At the r²SCAN level, rhombohedral Sr2RhZn (space group #160) shows a lattice constant a of 4.334 Å and a lattice constant c of 24.04 Å.
According to r²SCAN, chalcopyrite zinc silicon arsenide (space group #122) has a lattice constant a of 5.607 Å and a lattice constant c of 10.93 Å. Experiment gives it a = 5.606, c = 10.886 Å (chalcopyrite, 298 K).
At the r²SCAN level, In_Cd (site 3 of 3) in tetragonal ordered CdSe0.6Te0.4 (space group #119) (1 out of 15) shows a lattice constant a of 4.486 Å, a lattice constant c of 31.45 Å, a mean distance from the doped site to its 4 nearest neighbours of 2.816 Å and a change in volume per atom of 1.093 %.
At the r²SCAN level, Pb_Au in tetragonal Ra2AuInO4 (space group #123) (1 out of 4) shows a lattice constant a of 4.231 Å, a lattice constant c of 8.791 Å and a change in volume per atom of 2.708 %.
At the r²SCAN level, hexagonal YV6Sn6 (space group #191) shows a lattice constant a of 5.477 Å and a lattice constant c of 9.219 Å. Experiment gives YV6Sn6 (P6/mmm) a = 5.527, c = 9.191 Å (single crystal, single-crystal X-ray diffraction).
At the r²SCAN level, W4MoSi10 (space group Immm) shows a lattice constant a of 3.211 Å, a lattice constant b of 7.807 Å and a lattice constant c of 16.07 Å.
According to r²SCAN, triclinic Ag7In3 (space group #2) has a lattice constant a of 4.264 Å, a lattice constant b of 5.921 Å and a lattice constant c of 7.852 Å.
At the r²SCAN level, triclinic CuInBrI3 (space group #1) shows a lattice constant a of 6.200 Å, a lattice constant b of 6.340 Å and a lattice constant c of 7.289 Å.